First-principles data

formula	symmetry	system	method	remark	cell volume per atom [A^3/atom]	expt.
normal spinel magnesium orthotitanate	-	-	GGA-PBE	-	10.8	-
MoSO₆	Pmn2₁, no. 31	pressurized to 1.5 GPa	DFT-LDA	-	12.1	MoSO6 (C2/c) at ambient pressure: volume 14.02 Å³/atom (diffraction)
SrFI	P6₃/mmc, no. 194	-	SevenNet-l3i5 (machine-learned potential)	-	27.4	-
In3NPAs	P3m1	-	PBE+D3(BJ)	-	23.3	-
TiTaSi₄	F222, no. 22	-1.5% equibiaxial strain in (001)	GGA-PBE	-	14.1	-
NiAsS	Immm	-	PET-OMat-S (machine-learned potential)	-	18.4	NiAsS (P213): volume 15.34 Å³/atom (diffraction)
ordered Zr₀.₅Ti₀.₅Se₂	Pmmn, no. 59	-	PBEsol+U+D3(BJ)-ATM	doubtful: it relaxed to a cell whose proportions differ from the given one's by over 8%	23.1	Zr0.5Ti0.5Se2 (P2/m): volume 23.13 Å³/atom (diffraction)
ordered NaTa₀.₅Nb₀.₅O₃	R3, no. 146	-	DFT-LDA	-	11.5	-
ordered AsTeCl₀.₅I₀.₅	P3m1, no. 156	-	PET-OMAD-S+D3(BJ) (machine-learned potential)	-	26.7	-
AuSn₃	Pm3̄m, no. 221	-	AM05	-	23.5	-
InB₂N₃	C2/m, no. 12	-	DFT-LDA	-	10.2	-
ordered Sn₀.₂₅Si₀.₇₅O₂	C2, no. 5	-	GGA-PBEsol	-	15.6	-
CoNi	Pm3̄m, no. 221	-	EAM (force field)	-	11.1	-
RuNi₆Al	P4/mmm, no. 123	-	GGA-PBE	-	11.6	-
HfZrO4	Cmmm	-2% biaxial strain in the (001) plane	GGA-PBEsol	-	12.2	-
WN	P63mc	-	vdW-DF-cx	-	11.7	WN (P-6m2): volume 10.23 Å³/atom (diffraction)
tetragonal LaOCl	P4/nmm	-3% biaxial strain in the (001) plane	CHGNet 0.3.0+D3(BJ) (machine-learned potential)	-	18.9	unstrained LaOCl (P4/nmm): volume 19.47 Å³/atom (293 K, diffraction)
D023 zirconium trialuminide	-	-	optB86b-vdW	-	17.3	volume 17.26 Å³/atom (diffraction)
LiTi₂Te₄	Fd3̄m, no. 227	-	GGA-PBEsol	-	26.3	-
Ti₂N₂O	Cc, no. 9	-2.4% equibiaxial strain in (001)	GGA-PBE	-	10.3	-
ordered In₀.₅Al₀.₅Bi	R3m, no. 160	-	r²SCAN	-	35.5	-
TiTaMo₆	P4/mmm, no. 123	uniaxial strain ε = +3% along [100]	GGA-PBE	-	16.2	-
InGaS2	R3m	-	PBE+D3(BJ)	-	23.7	-
ordered K₁.₅Na₀.₅SO₄	P3̄m1, no. 164	-	LAK	-	14.1	volume 14.59 Å³/atom (diffraction)
NaAuCo₂O₃	P2₁2₁2₁, no. 19	-	PBE+U	-	14.1	-
CaPtGa	Pnma, no. 62	uniaxial strain ε = +1% along [100]	r²SCAN	-	19.9	unstrained CaPtGa (Pnma): volume 20.14 Å³/atom (diffraction)
TaMo2N3	P-3m1	at 3 GPa	PET-OMat-S (machine-learned potential)	-	10.3	-
Ta3Si	P42/n	-1.6% uniaxial strain along [001]	r²SCAN	-	16.7	-
SnZrO₃	Pm3̄m, no. 221	-	PBE+U	-	14.5	-
TiSiC₂	P3m1, no. 156	ordered P3m1 structure with 12% unlike-atom pairs	PET-OMAD-S (machine-learned potential)	-	11.6	-
GaAl2	P-3m1	-	MACE-MPA-0 (machine-learned potential)	-	17.0	-
zinc-blende copper(I) chloride	-	uniaxial strain ε = -2% along [001]	PBE+D4	-	19.4	unstrained CuCl (F-43m): volume 19.90 Å³/atom (diffraction)